First-principles data

Crystal	Symmetry	System	Functional	Result	lab value
Cu3Au-type TiZn3	-	-	GGA-PBEsol	lattice constant a 3.859 Å; density 7.048 g/cm³; mean distance to the nearest neighbour 2.729 Å	a = 3.932 Å (diffraction)
Y2SSe2	P-6m2	(0001)-plane biaxial strain: -1%	GGA-PBEsol	lattice constant a 4.281 Å; lattice constant c 8.953 Å; density 4.298 g/cm³; mean distance to the nearest neighbour 2.725 Å; shortest distance from Y to its first shell of neighbours 2.472 Å; longest distance from Y to its first shell of neighbours 2.951 Å	-
BN	F-43m	at 3 GPa	GGA-PBE	lattice constant a 3.616 Å; density 3.486 g/cm³; mean distance to the nearest neighbour 1.566 Å; shortest distance from N to its first shell of neighbours 1.566 Å; longest distance from N to its first shell of neighbours 1.566 Å; change in volume -0.790 %	BN (c-BN, F-43m) at ambient pressure: a = 3.616 Å (298 K, X-ray structural analysis); BN (cubic (cBN), F-43m) at ambient pressure: density = 3.43 g/cm³ (293 K)
trigonal Se	P3221	+2% biaxial strain in the (11-20) plane	PBE+D3(BJ)	lattice constant a 4.102 Å; lattice constant c 5.238 Å; density 5.256 g/cm³; mean distance to the nearest neighbour 2.446 Å; shortest distance from Se to its first shell of neighbours 2.443 Å; longest distance from Se to its first shell of neighbours 2.453 Å	unstrained Se (hexagonal A8, P3121): a = 4.366, c = 4.954 Å; unstrained Se (metallic, P3121): density = 4.79 g/cm³ (298 K)
HgZnSe2	R3m	(11-20)-plane biaxial strain: +2.4%	GGA-PBE	lattice constant a 4.284 Å; lattice constant c 21.40 Å; density 6.351 g/cm³; mean distance to the nearest neighbour 2.563 Å; shortest distance from Hg to its first shell of neighbours 2.696 Å; longest distance from Hg to its first shell of neighbours 2.716 Å	-
PrMnGeO5	P-1	-	PBE+U	lattice constant a 5.724 Å; lattice constant b 5.816 Å; lattice constant c 7.050 Å	-
GaAlP2	R3m	under 3 GPa pressure	GGA-PBEsol	lattice constant a 3.816 Å; lattice constant c 18.69 Å; density 3.354 g/cm³; mean distance to the nearest neighbour 2.335 Å; shortest distance from Al to its first shell of neighbours 2.337 Å; longest distance from Al to its first shell of neighbours 2.341 Å	-
Y9Sc2InN12	C2/m	uniaxially strained by +3% along [001]	GGA-PBE	lattice constant a 5.895 Å; lattice constant b 10.22 Å; lattice constant c 11.62 Å; density 5.662 g/cm³; mean distance to the nearest neighbour 2.383 Å; shortest distance from In to its first shell of neighbours 2.415 Å	-
TiTaC2	R3m	-	GGA-PBE	lattice constant a 3.386 Å; lattice constant c 16.54 Å; density 7.668 g/cm³; mean distance to the nearest neighbour 2.063 Å; shortest distance from Ti to its first shell of neighbours 2.059 Å; longest distance from Ti to its first shell of neighbours 2.089 Å	-
GaAl3Sb2As2	Pm	+1% uniaxial strain along [010]	r²SCAN	lattice constant a 6.869 Å; lattice constant b 4.222 Å; lattice constant c 7.205 Å; density 4.324 g/cm³; mean distance to the nearest neighbour 2.521 Å; shortest distance from As to its first shell of neighbours 2.464 Å	-
KNaNiF4	Fmm2	under 7.5 GPa pressure	GGA-PBE	lattice constant a 5.477 Å; lattice constant b 5.476 Å; lattice constant c 12.11 Å; density 3.599 g/cm³; mean distance to the nearest neighbour 2.062 Å; shortest distance from Ni to its first shell of neighbours 1.940 Å	-
Ge3N4	P31c	-0.8% biaxial strain in the (0001) plane	GGA-PBEsol	lattice constant a 8.164 Å; lattice constant c 5.984 Å; density 5.268 g/cm³; mean distance to the nearest neighbour 1.831 Å; shortest distance from N to its first shell of neighbours 1.825 Å; longest distance from N to its first shell of neighbours 1.848 Å	unstrained Ge3N4 (P31c): a = 8.202, c = 5.941 Å (powder); unstrained Ge3N4 (α, P31c): density = 5.25 g/cm³
β-InSe	P63/mmc	+1.6% biaxial strain in the (0001) plane	PBE+D3(BJ)	lattice constant a 4.098 Å; lattice constant c 16.59 Å; density 5.337 g/cm³; mean distance to the nearest neighbour 2.676 Å; shortest distance from Se to its first shell of neighbours 2.676 Å; longest distance from Se to its first shell of neighbours 2.676 Å	unstrained InSe (hexagonal, P63/mmc): density = 5.55 g/cm³; unstrained InSe (β, P63/mmc): a = 4, c = 16.62 Å (exfoliated flakes, X-ray diffraction)
orthorhombic CaTiO3	-	-	r²SCAN	lattice constant a 5.461 Å; lattice constant b 7.639 Å; lattice constant c 5.376 Å; density 4.026 g/cm³; mean distance to the nearest neighbour 2.036 Å; shortest distance from Ti to its first shell of neighbours 1.955 Å	a = 3.81 Å (perovskite, idealised cubic cell, true symmetry lower, on the paper's own axes), density = 4.1 g/cm³ (orthorhombic phase II, 298 K)
SnGe7	Amm2	-	GGA-PBE	lattice constant a 4.164 Å; lattice constant b 8.328 Å; lattice constant c 11.75 Å; density 5.112 g/cm³; mean distance to the nearest neighbour 2.519 Å	-
TaNb5As2P4	Imm2	uniaxially strained by +0.5% along [001]	GGA-PBEsol	lattice constant a 3.335 Å; lattice constant b 3.366 Å; lattice constant c 34.41 Å; density 7.903 g/cm³; mean distance to the nearest neighbour 2.532 Å; shortest distance from Ta to its first shell of neighbours 2.524 Å	-